DFT results

HSE06 predicts that KMo₂O₂F₉ [P2/c] has a theoretical least direct gap of 5.38 eV and a theoretical band gap with spin-orbit coupling of 5.37 eV.
r²SCAN gives TlBa₂LaO₅ [Cmc2₁] a theoretical least direct gap of 1.51 eV and a theoretical band gap with spin-orbit coupling of 1.30 eV.
HSE06 predicts that Na₂AmIO₆ [R3̄] has a theoretical least direct gap of 2.72 eV.
HSE06 gives Tl₂HfW₃O₁₂ [R3̄m] a theoretical least direct gap of 4.00 eV, a theoretical band gap with spin-orbit coupling of 3.82 eV and a theoretical least direct gap with spin-orbit coupling of 3.98 eV.
HSE06 predicts that CsCrSn2Br8 [P-1] has a theoretical least direct gap of 2.48 eV and a theoretical band gap with spin-orbit coupling of 2.29 eV.
r2SCAN+rVV10 predicts that H-form P₄O₁₀ has a theoretical least direct gap of 6.49 eV.
HSE06 predicts that RaCd₂Sb₂ [P3̄m1] has a theoretical least direct gap of 0.51 eV, a theoretical band gap with spin-orbit coupling of 0.24 eV and a theoretical least direct gap with spin-orbit coupling of 0.28 eV.
r2SCAN+U+rVV10 predicts that Rb₃Cu₂Cl₇ [Ccce] has a theoretical least direct gap of 1.18 eV.
HSE06 predicts that pyrochlore Y₂Mn₂O₇ has a theoretical least direct gap of 2.64 eV.
HSE06 gives C₄H₅N [Pnma] a theoretical least direct gap of 5.19 eV and a theoretical band gap with spin-orbit coupling of 5.19 eV.
HSE06 gives RbFeHfS₃ [P1̄] a theoretical least direct gap of 0.90 eV and a theoretical band gap with spin-orbit coupling of 0.89 eV.
HSE06 predicts that NaWCl₆ [C2/c] has a theoretical least direct gap of 1.40 eV.
GW (G0W0 from r2SCAN) predicts that BaZrN2 [P4/nmm] has a theoretical least direct gap of 2.21 eV, a quasiparticle weight at valence top of 0.75, a quasiparticle weight at conduction bottom of 0.79, a theoretical band gap with spin-orbit coupling of 2.15 eV and a theoretical least direct gap with spin-orbit coupling of 2.15 eV. As measured, it has a smallest direct gap of 1.99 eV (298 K, diffuse reflectance) and a band gap of 1.97 eV (polycrystal, optical absorption edge).
HSE06 predicts that monoclinic AlNbO₄ has a theoretical least direct gap of 5.36 eV and a theoretical band gap with spin-orbit coupling of 5.12 eV.
r2SCAN+rVV10 gives Tl₂PbGeCl₆ [C2/m] a theoretical least direct gap of 2.18 eV and a theoretical band gap with spin-orbit coupling of 1.51 eV.
r2SCAN+U predicts that CuNiSnO₄ [Imma] has a theoretical least direct gap of 0.68 eV and a theoretical band gap with spin-orbit coupling of 0.68 eV.
HSE06 gives CuSbOSe [Aem2] a theoretical least direct gap of 1.54 eV, a theoretical band gap with spin-orbit coupling of 1.36 eV and a theoretical least direct gap with spin-orbit coupling of 1.50 eV.
HSE06 predicts that CaSb₂F₁₂ [P1̄] has a theoretical least direct gap of 7.47 eV, a theoretical band gap with spin-orbit coupling of 7.47 eV and a theoretical least direct gap with spin-orbit coupling of 7.47 eV.
HSE06 predicts that C₂H₇ClN₄O₄S [P1̄] has a theoretical least direct gap of 4.47 eV and a theoretical band gap with spin-orbit coupling of 4.46 eV.
HSE06 gives SrTi(PO₄)₂ [C2/c] a theoretical least direct gap of 4.56 eV and a theoretical band gap with spin-orbit coupling of 4.54 eV. In experiments on SrTi(PO4)2 (phase not stated), the optical gap is 3.6 eV (UV absorption edge, UV-Vis absorption).
HSE06 predicts that NH4BePO4 [Pna21] has a theoretical least direct gap of 7.13 eV and a theoretical band gap with spin-orbit coupling of 7.13 eV.
HSE06 gives CsLa₂AgSe₄ [Cmcm] a theoretical least direct gap of 2.18 eV and a theoretical band gap with spin-orbit coupling of 2.08 eV.
r²SCAN predicts that RbLuO₂ [P6₃/mmc] has a theoretical least direct gap of 4.09 eV.
HSE06 gives SrFeN₂ [P1̄] a theoretical least direct gap of 1.10 eV.